Calculated properties

| Crystal | Space group | System | experiment | Method | Remark | Result |
|---|---|---|---|---|---|---|
| rock-salt LaP | Fm-3m | at 8 GPa | LaP (Fm-3m) at ambient pressure: bulk modulus = 67 GPa | LDA | - | bulk elastic modulus 112 GPa |
| CdZnS2 | P-4m2 | - | - | GW (G₀W₀@PBE) | - | calculated direct gap Eg,dir 2.400 eV |
| blue gold (AuIn2) | - | +1% biaxial strain in the (111) plane | - | r2SCAN | - | density of states N(E) averaged over approximately EF ± 0.2 eV 0.335 states/eV per atom; ⟨vF⟩ 11.87 10⁵ m/s; average of the two in-plane principal stresses (tension taken as positive) 0.873 GPa |
| CsRb2I3 | #164 | - | - | PET-OMAD-S (machine-learned potential) | - | G_VRH 7.61 GPa; Young's modulus (Voigt–Reuss–Hill average) 18.90 GPa; maximum zone-centre phonon frequency ω_max of the modelled cell 66.03 cm-1; mixing enthalpy with respect to Pm-3m CsI and Pm-3m RbI 3.433 meV atom⁻¹; Voigt-Reuss-Hill Poisson ratio ν_VRH 0.242; speed of sound (longitudinal, polycrystalline) 2.248 km/s |
| Si3NbN4 | #221 | - | - | r2SCAN | - | atomic volume 10 Å3/atom |
| Ta | Im-3m | +1% biaxial strain in the (001) plane, other dimensions held | - | PBE | - | ab-plane ρ × λ 4.265 10⁻¹⁶ Ω m²; ρλ along the c-axis 4.170 10⁻¹⁶ Ω m² |
| AgCuSn2 | #156 | - | - | SevenNet-0 (machine-learned potential) | - | ΔHf 0.2 eV atom⁻¹ |
| fluorite-type AuGa2 | - | +1.5% uniaxial strain along [001] | unstrained AuGa2 (Fm-3m): volume = 18.57 Å³/atom (diffraction) | r2SCAN | - | atomic volume 19 Å3/atom |
| SrGaSiH | #156 | +3.6% biaxial strain in the (0001) plane | - | r2SCAN | - | calculated bandgap energy 0.4 eV |
| ordered Ga0.5Al0.5N | #166 | -0.8% uniaxial strain along [0001] | Ga0.5Al0.5N (alloy, P63mc): electron mobility = 74 cm²/(V s) (film, 4.4e+18 carriers per cm³, n-type, Si-In co-doped); Ga0.5Al0.5N (alloy, wurtzite, P63mc): hole mobility = 2.7 cm²/(V s) (film, 2.2e+17 carriers per cm³, p-type, Mg-doped, on AlN/sapphire template) | PBEsol on HSE06 bands+SOC | - | electron mobility averaged over all directions at 300 K 558.4 cm2/V·s; electron mobility along the stress direction at 300 K 601.9 cm2/V·s; average electron mobility perpendicular to the stress at 300 K 536.6 cm2/V·s; isotropically averaged hole mobility (T = 300 K) 54.10 cm2/V·s; hole mobility along the stress direction at 300 K 89.82 cm2/V·s; average hole mobility perpendicular to the stress at 300 K 36.24 cm2/V·s |
| fcc Ir | Fm-3m | - | - | PBEsol+SOC | - | density of states N(E) averaged over approximately EF ± 0.2 eV 0.911 states/eV per atom; ⟨vF⟩ 7.372 10⁵ m/s |
| W2Nb | I4/mmm | - | - | PET-MAD-S 1.6 (machine-learned potential) | - | atomic volume 17 Å3/atom |
| Pt2Si | #139 | at 2.5 GPa | - | PBEsol | without LO-TO splitting | top zone-centre optical mode 353 cm-1 |
| TaRuRhAl | #99 | - | - | PBEsol | - | C13 198.4 GPa; C33 309.8 GPa; C44 112.5 GPa; direction-averaged Drude plasma frequency 5.023 eV; ħω_p,ab 4.903 eV; ħω_p,c 5.256 eV |
| B1 NaF | - | at 1.5 GPa | NaF (rock salt, Fm-3m) at ambient pressure: a = 4.615 Å (X-ray diffraction); NaF (villiaumite, Fm-3m) at ambient pressure: density = 2.78 g/cm³ | PBEsol | - | lattice parameter along the a axis 4.585 Å; volumetric mass density 2.894 g cm⁻³; mean nearest-neighbour distance 2.292 Å; shortest Na–X distance (X in the first shell) 2.292 Å; longest Na bond length in the first coordination shell 2.292 Å; relative volume change -2.785 % |
| 2H-SiC | P63mc | +1% biaxial strain in the (0001) plane | - | r2SCAN+D4 | - | strain energy per atom 3.837 meV atom⁻¹; average of the two in-plane principal stresses (tension taken as positive) 6.144 GPa |
| Sr2N | #166 | - | - | PBEsol | - | atomic volume 29 Å3/atom |
| L12 HfIr3 | - | - | - | PBE | - | density of states N(E) averaged over approximately EF ± 0.2 eV 0.677 states/eV per atom; ⟨vF⟩ 5.064 10⁵ m/s |
| body-centered cubic Li | - | - | volume = 21.05 Å³/atom (20 K, diffraction) | PBE | - | atomic volume 20 Å3/atom |
| CdAs2O6 | #162 | at 6 GPa | CdAs2O6 (P-31m) at ambient pressure: a = 4.827, c = 4.866 Å (293 K, diffraction) | PBEsol | - | lattice parameter along the a axis 4.862 Å; c-axis length 4.763 Å; volumetric mass density 6.101 g cm⁻³; mean nearest-neighbour distance 1.894 Å; shortest Cd–X distance (X in the first shell) 2.267 Å; longest Cd bond length in the first coordination shell 2.267 Å |
| WGeTi | I4mm | - | - | r2SCAN | - | Debye temperature from elastic constants 412.4 K |
| Ti2CSn MAX phase | - | +2% uniaxial strain along [0001] | - | r2SCAN | - | calculated bandgap energy 0.0 eV |
| AlB2-type ScB2 | - | -0.8% biaxial strain in the (10-10) plane | - | r2SCAN | - | electron-phonon interaction constant lambda 0.313; average distance an electron travels between collisions at 300 K 14.11 nm |
| KYSe2 | R-3m | - | - | PBEsol | - | C13 22.52 GPa; C33 64.09 GPa; C44 25.20 GPa; Voigt-Reuss-Hill Poisson ratio ν_VRH 0.238; speed of sound (longitudinal, polycrystalline) 4.156 km/s; speed of sound (shear waves, polycrystal) 2.437 km/s |
| wurtzite ZnO | #186 | -1% biaxial strain in the (0001) plane | unstrained ZnO (P63mc): Young's modulus = 123.5 GPa (ceramic, pore-free), C11 = 209.7 GPa (single crystal, 300 K), C13 = 105.1 GPa (single crystal, 300 K); unstrained ZnO (hexagonal, P63mc): shear modulus = 45 GPa (293 K, polycrystal average from single-crystal data); unstrained ZnO (wurtzite, P63mc): C12 = 121 GPa | PBEsol | - | G_VRH 38.59 GPa; Young's modulus (Voigt–Reuss–Hill average) 106.8 GPa; C11 204.7 GPa; C12 130.9 GPa; C13 118.1 GPa |
| Mo3Ag | #65 | - | - | WC | - | density of states N(E) averaged over approximately EF ± 0.2 eV 0.668 states/eV per atom; ⟨vF⟩ 5.838 10⁵ m/s |
| Ti2CGe MAX phase | - | +0.75% uniaxial strain along [0001] | unstrained Ti2CGe (H-phase, P63/mmc): density = 5.64 g/cm³ (X-ray density, X-ray diffraction); unstrained Ti2CGe (MAX phase, P63/mmc): a = 3.07, c = 12.93 Å | PBEsol | - | lattice parameter along the a axis 3.047 Å; c-axis length 12.98 Å; volumetric mass density 5.739 g cm⁻³; mean nearest-neighbour distance 2.262 Å; shortest Ti–X distance (X in the first shell) 2.105 Å; longest Ti bond length in the first coordination shell 2.105 Å |
| antifluorite Li2O | - | - | band gap = 8.0 eV | HSE06@PBE | - | calculated bandgap energy 6.7 eV |
| CaScSiH | #156 | on the lattice of CaAlSiH | - | LDA | doubtful: the gap is so narrow that the bands may be crossed or inverted | calculated bandgap energy 0.0 eV |
| ordered CdS0.5Se0.5 | #115 | -1% uniaxial strain along [001] | - | PBEsol | - | direction-averaged hole mass mh (harmonic mean) 0.193 m_e; strain energy per atom 0.262 meV atom⁻¹; uniaxial stress σ (positive in tension) -0.258 GPa |
| half-Heusler ZrCoBi | - | - | - | GW (G₀W₀@PBE) | - | calculated direct gap Eg,dir 1.789 eV |
| Be4Se3S | P-43m | - | - | PBEsol | - | speed of sound (shear waves, polycrystal) 3.799 km/s; Debye temperature from elastic constants 494.8 K |